Computed values

We ran r²SCAN on VCr2C (Cmcm) and found that its G-modulus is 158 GPa and its Young's modulus (Y) is 403 GPa.
When ThNbB4 (Cmmm) is calculated with r²SCAN, the B0 is 213 GPa.
When LiOH (P4/nmm) is calculated with SCAN, the atomic volume is 8.7 Å3/atom. Experimentally, LiOH (P4/nmm) has a volume of 9.08 Å³/atom (diffraction).
When Cd5MnO4(OH)7F2 (P3m1) is calculated with r2SCAN+rVV10, the crystal density is 4.03 g cm⁻³, the E_hull (compound itself excluded from the hull) is 102 meV per atom and the atomization energy per atom is 3.60 eV per atom.